Simulation summary

According to MACE-MPA-0 (machine-learned potential), Al2LuLaO6 (space group I-42m) has a V/N of 11 Å³ per atom.
According to SevenNet-0 (machine-learned potential), ordered Hf0.5Ti0.5O2 (space group I4_1/a) has a V/N of 11 Å³ per atom.
At the GGA-PBE level, WP (space group P63mc) shows a V/N of 16 Å³ per atom. As measured, WP (Pnma) has a volume of 14.39 Å³/atom (diffraction).
At the GGA-PBEsol level, ordered Ta0.5Nb0.5C (space group Imm2) shows a V/N of 11 Å³ per atom.
According to GGA-PBEsol, marcasite-type RuAs2 (space group Pnnm) has a V/N of 17 Å³ per atom. Measurements on it find a volume of 16.61 Å³/atom (diffraction).
According to GGA-PBE, Al2Sn (space group Immm) has a V/N of 21 Å³ per atom.
According to GGA-PBE, body-centered cubic Sn (0.5 GPa) has a V/N of 27 Å³ per atom. Measurements on Sn (I41/amd) at ambient pressure find a volume of 27.06 Å³/atom (298 K, diffraction).
At the GGA-PBE level, SnCs4O4 (space group C2/c) shows a V/N of 28 Å³ per atom. When SnCs4O4 (P21/c) is measured, the volume is 25.88 Å³/atom (diffraction).
At the DFT-LDA level, TiPbN2 (space group R-3m) (4 GPa) shows a V/N of 12 Å³ per atom.
At the SevenNet-0 (machine-learned potential) level, AlMn2GdAs (space group I4mm) shows a V/N of 17 Å³ per atom.
At the GGA-PBEsol level, ordered Zn3P1.5As0.5 (space group R-3m) shows a V/N of 18 Å³ per atom.
At the GGA-PBE level, Ru shows a V/N of 14 Å³ per atom. Experimentally, it has a volume of 13.55 Å³/atom (diffraction).
According to PET-OMAD-S+D3(BJ) (machine-learned potential), Y8O8STe3 (space group P4/mmm) (8 GPa) has a V/N of 16 Å³ per atom.
At the DFT-LDA level, NiAs-type MnSe ((0001)-plane biaxial strain: +1%) shows a V/N of 18 Å³ per atom. As measured, unstrained MnSe (P63mc) has a volume of 24.70 Å³/atom (diffraction).
At the GGA-PBE level, MoWTaAs3 (space group P3m1) shows a V/N of 17 Å³ per atom.
According to GGA-PBEsol, MoW2 (space group P-3m1) ((0001)-plane biaxial strain: +1.5%) has a V/N of 16 Å³ per atom.